Calculated properties

compound & symmetry & system & measured & functional & result \\
\hline
ScBeSi2 & I4/mmm & - & - & r²SCAN with the coupling to phonons & Sommerfeld coefficient γ in r2SCAN 3.45 mJ/(mol K²) \\
tetragonal Al2 Pd2 Sr1 & #139 & wavelength: 633, thickness: 10 & - & DFT (PBEsol) & least plasma energy over polarisations 5.59 eV; ratio of the second-greatest to the greatest of the three principal plasma energies 1; reflectance at 633 nm 79 %; plasmonic quality −ε1/ε2 at 633 nm 1.96; lightness L* 87; redness a* -4 \\
Cu2GeS3 & Imm2 & no spin & Cu2GeS3 (Cc): band gap = 1.59 eV (exciton photoluminescence); Cu2GeS3 (diamond type): density = 4.39 g/cm³ (calculated from lattice constant) & HSE06 hybrid DFT & calculated least direct gap 0.75 eV; density 4.40 g/cm³ \\
monoclinic Ni1 P4 Pt1 & #14 & - & - & HSE06 hybrid DFT & calculated band gap 0.27 eV \\
rhombohedral C2 Mg1 O6 Pb1 & #148 & - & - & HSE06, on the structure from r²SCAN, of the electrons alone, at long wavelengths & birefringence in HSE06 0.214; refractive index in HSE06 1.778 \\
orthorhombic F4 La1 Li1 & #38 & - & - & r2SCAN meta-GGA & volume 14.6 Å³ per atom \\
rhombohedral Li₃GaF₆ (lithium hexafluorogallate) & #146 & - & - & r2SCAN meta-GGA & calculated least direct gap 7.91 eV \\
hexagonal Nb1 Se2 Sn1 & #187 & - & - & r²SCAN+rVV10 & density 6.54 g/cm³; energy above competing phases 6 meV/atom; cohesive energy 4.66 eV/atom; states at Fermi level 0.29 per eV per atom \\
rhombohedral ordered Ba₀.₅Sr₀.₅O & #166 & - & - & r2SCAN meta-GGA & electron effective mass 0.53 electron masses \\
trigonal La1 Mg2 P2 & #164 & - & - & DFT (PBE) & formation energy -1.01 eV per atom \\
tetragonal As1 Cu2 & #129 & - & - & PBEsol with the coupling to phonons & Sommerfeld coefficient γ 3.27 mJ/(mol K²) \\
rhombohedral C1 Li2 O2 Ti2 & #166 & - & - & r2SCAN meta-GGA & formation energy -1.89 eV per atom \\
tetragonal Br2 Cl2 Se1 & #121 & - & - & r²SCAN+rVV10 & calculated band gap 2.55 eV \\
orthorhombic B1 Re2 W1 & #63 & - & - & r2SCAN meta-GGA & formation energy -0.25 eV per atom \\
rhombohedral Ge1 O3 Sn1 & #148 & - & - & r2SCAN meta-GGA & Fröhlich coupling α of the electrons 1.98; binding of the electrons' large polaron 141.3 meV; Fröhlich coupling α of the holes 1.47; binding of the holes' large polaron 105.1 meV; electronic permittivity behind the polarons 4.12; static permittivity behind the polarons 9.0 \\
orthorhombic B1 H4 P1 & #38 & - & - & r²SCAN+rVV10 & volume 10.0 Å³ per atom \\
trigonal As2 Mg1 Mn2 & #164 & - & - & r2SCAN meta-GGA & volume 19.5 Å³ per atom \\
orthorhombic Ba1 Mg4 P1 & #63 & - & - & r2SCAN meta-GGA & width of the hyperbolic range of photon energy 0.00 eV; chroma C* 3; lightness L* 84; redness a* 1; yellowness b* 3; least plasma energy over polarisations 1.71 eV \\
tetragonal ordered Cs₀.₄K₁.₆UO₄ & #87 & - & - & HSE06 hybrid DFT & calculated band gap 3.84 eV \\
orthorhombic Hg1 Na1 & #65 & - & - & r2SCAN meta-GGA & magnetic moment 0.00 μB per atom \\
trigonal Ca1 Mg1 N2 Zn1 & #164 & - & - & r2SCAN meta-GGA & formation energy -0.76 eV per atom \\
K2Ti2O5 & C2/m & - & - & HSE06 hybrid DFT & calculated band gap 5.05 eV \\
SrAg2Se2 & P-3m1 & - & - & HSE06 hybrid DFT & calculated band gap 1.50 eV \\
hexagonal Ba2 Cl6 Sr1 & #189 & - & - & r²SCAN+rVV10 & density 3.88 g/cm³; cohesive energy 4.59 eV/atom \\